Compound	Symmetry	System	Method	Volume per atom [Å^3/atom]	observed
antiperovskite La3InO	No. 221	-	LDA	24.5	-
hexagonal lithium iodate	-	at 5 GPa	PBEsol	11.6	LiIO3 (P63) at ambient pressure: volume 13.44 Å³/atom (diffraction)
ordered Sn0.125Ge0.125Si0.75	No. 6	-	LDA	21.2	-
alpha-magnesium hydride	-	at 4.5 GPa	TM	9.1	MgH2 (P42/mnm) at ambient pressure: volume 10.27 Å³/atom (diffraction)
PtCl3I	C2/m	-	r2SCAN+D3(BJ)	25.1	-
TaNbGe2Si2	No. 12	-	optB88-vdW	16.0	-
ScAlB4	No. 191	1 + 1 superlattice	r2SCAN+D3(BJ)	9.0	-
Li2NaInI4	No. 10	-	r2SCAN	32.9	-
ZrMoZn4	No. 216	-	r2SCAN	14.9	-
Rb2KTlBr4	No. 10	-	N12	39.3	-
AgCd2InS4	No. 121	-1.5% biaxial strain in the (001) plane	HSE06	24.9	-
Cs2MgH4	No. 139	+0.8% uniaxial strain along [100]	r2SCAN	19.6	unstrained Cs2MgH4 (Pnma): volume 23.59 Å³/atom (diffraction)
Ag2SrCdCl6	No. 146	-	MACE-MPA-0 (machine-learned potential)	27.1	-
Na3Tl2Br5	No. 12	-	BEEF-vdW	33.5	-
BaAuZnIn	No. 160	-	PBEsol	26.9	-
germanium ditelluride	No. 60	-	r2SCAN	31.1	-
Ta2Cu3IrAl2	No. 99	-	PBEsol	13.9	-
Ba2WO5	Pnma	+1% uniaxial strain along [001]	r2SCAN	15.4	-
Sc3Pt2Zn	No. 123	-	HSE06	18.1	-
InGaTe3	P21/m	-	r2SCAN+D3(BJ)	34.2	-
MgPb3Sn2Se6	No. 12	at 4 GPa	PBEsol	24.8	-
MgSn2S3	Immm	-	HSE06	22.5	-
ordered Hg0.25Cd0.75O	No. 47	+1.5% uniaxial strain along [010]	optB88-vdW	13.9	-
Bi2TaNbO8	No. 3	-	optPBE-vdW	13.7	-
Cd4ZnSTe4	No. 160	-	HISS	31.4	-
BiSb3SeTe5	No. 8	-	rVV10	33.7	-
ZrIrZnIn	No. 216	-	TM	17.1	-
Cd2SnGeAs4	No. 82	-	LDA	25.7	-
PtTeSe	Pmn21	-	SG4	22.6	-
Au2Ag3In	P-6m2	-	r2SCAN	18.3	-
Cs3KLi2P2	No. 6	-	PBEsol	32.3	-
Co2FeGa	No. 123	-	LDA	10.8	Co2FeGa (Fm-3m): volume 11.80 Å³/atom (diffraction)